1. Ag2Sb2S3Te3 [Cm]: DFT-PBEsol density 5.673 g/cm^3, mean distance to the closest neighbouring atom 2.549 Å, lattice parameter a 12.30 Å, unit-cell parameter b 7.814 Å, lattice parameter c 6.642 Å, lattice parameter β (conventional cell) 120.7 °
2. GaAs, under biaxial strain of -2.4% in the (001) plane: DFT-PBE density 5.208 g/cm^3, mean distance to the closest neighbouring atom 2.466 Å, minimum first-shell coordination distance d_min of Ga 2.466 Å, longest center-to-vertex distance in the Ga coordination polyhedron 2.466 Å, out-of-plane strain normal to (001) 1.993 %; vs experiment: unstrained GaAs (zincblende, F-43m): density 5.316 g/cm³ (300 K)
3. NbCrN2 [Imma]: DFT-PBEsol density 7.497 g/cm^3, mean distance to the closest neighbouring atom 2.089 Å, lattice parameter a 6.047 Å, unit-cell parameter b 8.529 Å, lattice parameter c 5.942 Å
4. Li2CuSb [Fm-3m]: DFT-r2SCAN density 5.227 g/cm^3, mean distance to the closest neighbouring atom 2.739 Å, lattice parameter a 6.326 Å, mean Cu-site bond distance (CN = 8) 2.739 Å
5. Cr2SeTe [P-6m2]: DFT-PBE density 6.039 g/cm^3, mean distance to the closest neighbouring atom 2.752 Å, lattice parameter a 3.954 Å, lattice parameter c 6.308 Å, mean Cr-site bond distance (CN = 8) 2.870 Å
6. VAl [P4/mmm]: DFT-PBE density 4.526 g/cm^3, mean distance to the closest neighbouring atom 2.667 Å, lattice parameter a 2.667 Å, lattice parameter c 4.019 Å, mean V-site bond distance (CN = 12) 2.726 Å
7. Zr2CaSrO6 [P4/mmm]: DFT-PBEsol density 4.831 g/cm^3, mean distance to the closest neighbouring atom 2.228 Å, lattice parameter a 5.823 Å, lattice parameter c 4.117 Å, mean Zr-site bond distance (CN = 6) 2.059 Å
8. B3AlN4 [P3m1]: DFT-PBEsol density 3.426 g/cm^3, mean distance to the closest neighbouring atom 1.584 Å, lattice parameter a 2.689 Å, lattice parameter c 8.932 Å, mean B-site bond distance (CN = 4) 1.617 Å
9. Al2CuNi [P4mm]: DFT-r2SCAN density 5.765 g/cm^3, mean distance to the closest neighbouring atom 2.455 Å, lattice parameter a 3.124 Å, lattice parameter c 5.200 Å, mean Ni-site bond distance (CN = 12) 2.643 Å
10. In4PSb3 [P-4m2]: DFT-PBEsol density 5.526 g/cm^3, mean distance to the closest neighbouring atom 2.733 Å, lattice parameter a 4.496 Å, lattice parameter c 12.72 Å, mean P-site bond distance (CN = 4) 2.623 Å
11. D023-Ga3Zr: DFT-r2SCAN density 7.322 g/cm^3, mean distance to the closest neighbouring atom 2.796 Å, lattice parameter a 3.953 Å, lattice parameter c 17.44 Å, mean Ga-site bond distance (CN = 12) 2.894 Å; vs experiment: a = 3.96, c = 17.439 Å (D023)
12. GaAlN2 [F-43m]: DFT-PBE density 4.622 g/cm^3, mean distance to the closest neighbouring atom 1.921 Å, lattice parameter a 8.950 Å
13. Ga6CrLaNd [F-43m]: DFT-PBE density 6.892 g/cm^3, mean distance to the closest neighbouring atom 2.685 Å, lattice parameter a 8.988 Å, mean Nd-site bond distance (CN = 12) 3.191 Å
14. Ag3Cl2Br [P-6m2]: DFT-PBE density 5.629 g/cm^3, mean distance to the closest neighbouring atom 2.831 Å, lattice parameter a 4.013 Å, lattice parameter c 10.04 Å, mean Ag-site bond distance (CN = 6) 2.858 Å
15. TiSi5N8 [I-4]: DFT-PBEsol density 3.541 g/cm^3, mean distance to the closest neighbouring atom 1.752 Å, lattice parameter a 6.559 Å, lattice parameter c 6.548 Å, mean Ti-site bond distance (CN = 4) 1.880 Å
16. Hg [P63/mmc]: DFT-PBEsol density 14.05 g/cm^3, mean distance to the closest neighbouring atom 3.205 Å, lattice parameter c 5.203 Å, mean Hg-site bond distance (CN = 12) 3.225 Å; vs experiment: Hg (solid, R-3m): density 14.26 g/cm³ (solid)
17. GaLa2BO6 [Fm-3m]: DFT (LDA) density 7.574 g/cm^3, mean distance to the closest neighbouring atom 1.926 Å, lattice parameter a 7.359 Å, mean B-site bond distance (CN = 6) 1.729 Å
18. PbAl2HfO6 [Imm2]: DFT-PBE density 8.209 g/cm^3, mean distance to the closest neighbouring atom 1.980 Å, lattice parameter a 5.449 Å, unit-cell parameter b 7.524 Å, lattice parameter c 5.286 Å, mean Pb-site bond distance (CN = 12) 2.720 Å
19. Ta4CN3 [Pm-3m]: DFT-r2SCAN density 14.96 g/cm^3, mean distance to the closest neighbouring atom 2.210 Å, lattice parameter a 4.420 Å, mean Ta-site bond distance (CN = 6) 2.210 Å
20. InBiO2S [I4mm]: DFT (LDA) density 8.052 g/cm^3, mean distance to the closest neighbouring atom 2.359 Å, lattice parameter a 3.696 Å, lattice parameter c 11.71 Å, mean S-site bond distance (CN = 21) 3.404 Å
21. C7Sn [P3m1]: DFT-PBEsol density 5.391 g/cm^3, mean distance to the closest neighbouring atom 1.635 Å, lattice parameter a 2.611 Å, lattice parameter c 10.58 Å, mean C-site bond distance (CN = 4) 1.702 Å
22. rock-salt CdO: DFT-r2SCAN density 8.185 g/cm^3, mean distance to the closest neighbouring atom 2.353 Å, lattice parameter a 4.706 Å, mean Cd-site bond distance (CN = 6) 2.353 Å; vs experiment: density 8.11 g/cm³ (crystalline), a = 4.69 Å
23. γ-Ge3N4 [Fd-3m]: DFT-PBE density 6.332 g/cm^3, mean distance to the closest neighbouring atom 1.945 Å, lattice parameter a 8.314 Å, smallest separation between any germanium atom and another atom 1.918 Å; vs experiment: density 6.57 g/cm³ (γ, spinel), a = 8.213 Å (powder, X-ray diffraction)
24. TiSrO3 [R3m]: DFT-PBEsol density 5.144 g/cm^3, mean distance to the closest neighbouring atom 2.070 Å, lattice parameter a 5.511 Å, lattice parameter c 6.755 Å, mean Sr-site bond distance (CN = 12) 2.757 Å; vs experiment: TiSrO3 (isometric, Pm-3m): density 5.13 g/cm³ (single crystal)
25. Zn3Sb2 [Pn-3m]: DFT-r2SCAN density 5.896 g/cm^3, mean distance to the closest neighbouring atom 2.719 Å, lattice parameter a 6.280 Å, mean Zn-site bond distance (CN = 4) 2.719 Å; vs experiment: Zn3Sb2 (phase not stated): density 6.327 g/cm³ (specific gravity)
26. chalcopyrite InCuSe2 [I-42d]: DFT-r2SCAN density 5.680 g/cm^3, mean distance to the closest neighbouring atom 2.473 Å, lattice parameter a 5.804 Å, lattice parameter c 11.67 Å, mean Se-site bond distance (CN = 4) 2.522 Å; vs experiment: density 5.77 g/cm³ (chalcopyrite), a = 5.782, c = 11.564 Å (chalcopyrite)
27. TaFeP2Cl2 [P-6m2]: PBE+D3(BJ) density 6.163 g/cm^3, mean distance to the closest neighbouring atom 2.401 Å, lattice parameter a 3.064 Å, lattice parameter c 12.25 Å, mean Cl-site bond distance (CN = 3) 2.523 Å
28. MgCdS2 [Cm]: DFT-PBEsol density 3.530 g/cm^3, mean distance to the closest neighbouring atom 2.463 Å, lattice parameter a 13.47 Å, unit-cell parameter b 4.070 Å, lattice parameter c 7.003 Å, lattice parameter β (conventional cell) 100.2 °
29. VRb2CS [P-6m2]: DFT-PBEsol density 3.797 g/cm^3, mean distance to the closest neighbouring atom 2.616 Å, lattice parameter a 3.475 Å, lattice parameter c 11.12 Å, mean Rb-site bond distance (CN = 4) 3.092 Å
30. ZrHfS4 [R-3m]: DFT-PBE density 5.681 g/cm^3, mean distance to the closest neighbouring atom 2.557 Å, lattice parameter a 4.714 Å, lattice parameter c 18.13 Å, mean S-site bond distance (CN = 4) 2.710 Å
31. Co2RbKO3 [R-3m]: DFT-PBEsol (remark: not the ground state) density 2.992 g/cm^3, mean distance to the closest neighbouring atom 2.092 Å, lattice parameter a 5.915 Å, lattice parameter c 15.96 Å, mean Co-site bond distance (CN = 3) 1.740 Å
32. MoNiSr2S6 [Fm-3m]: DFT-PBEsol density 4.364 g/cm^3, mean distance to the closest neighbouring atom 2.480 Å, lattice parameter a 9.263 Å, mean S-site bond distance (CN = 2) 2.316 Å